DFT-PBEsol predicts that the (10-11) surface plane of AgAu (space group R-3m, rhombohedral) (t_film = 10.1 Å) has a near-Fermi-level density of states (DOS, window half-width ≈ 0.2 eV) of 0.266 states/eV per atom. DFT-PBEsol gives PtSSe7Sn3 (space group Cm, monoclinic) an E_mix (ref. Sn3PtS8 and Sn3PtSe8, both R-3m) of 2.990 meV per atom. DFT-PBE predicts that the (010) surface plane of CN2Nb3 (space group Immm, orthorhombic) (t_film = 8.8 Å) has a surface energy of 1.27 J/m2. PBEsol+D3 predicts that a freestanding sheet of BrIn2P (space group Pmn2_1, orthorhombic) (1L) has an ionisation energy of 5.31 eV. DFT-PBE predicts that a (010) slab of ordered Cs0.5Rb0.5AuSe (about 11 Å thick, orientation given in the ordered crystal's axes, with sodium in place of the outermost rubidium) has an electron affinity χ of 2.83 eV. PBE+U predicts that an aluminum substitutional on tin in copper zinc tin sulphide (space group I-42m, tetragonal) (1 in every 4 substituted) (remark: doubtful) has a theoretical maximum bandgap in the neighbourhood of the Fermi energy of 0.657 eV. PBE+D3(BJ) gives a neutral gallium vacancy in ordered In0.75Ga0.25Se (space group P3m1, trigonal) (32-site supercell) (remark: doubtful: the moment doesn't fit the electron count, so bands are partly filled on this k-mesh) a net spin magnetic moment per cell of 0.775 Bohr magnetons and a largest on-site spin moment of 0.069 Bohr magnetons. MACE-MPA-0 (machine-learned potential) gives the (001) surface plane of anatase hafnium(IV) oxide (space group I4_1/amd, tetragonal) (t_film = 10.6 Å) a surface energy of 1.24 J/m2. DFT (LDA) gives MoRh3Zr2 (space group R-3m, rhombohedral) (remark: doubtful: the average over energy may be far from the value at the Fermi level itself, and can even change the other way) a near-Fermi-level density of states (DOS, window half-width ≈ 0.4 eV) of 0.934 states/eV per atom. DFT-PBE gives the (100) surface of IrO2 (space group P42/mnm) (4.5 Å film) an average nearest-neighbor distance ⟨dNN⟩ of 1.966 Å, a film thickness t from the outermost nuclear positions of 4.112 Å and a minimum interatomic distance of 1.965 Å. HSE06@PBE predicts that alpha-quartz germanium(IV) oxide has a theoretical minimum direct energy gap of 5.104 eV. Experiment gives it a band gap of 6.6 eV (hexagonal, quartz type). DFT-PBEsol predicts that H4Na2Pt (space group I4/mmm, tetragonal) has a volume per atom of 12.8 Å3/atom. Experiment gives it a volume of 13.49 Å³/atom (diffraction).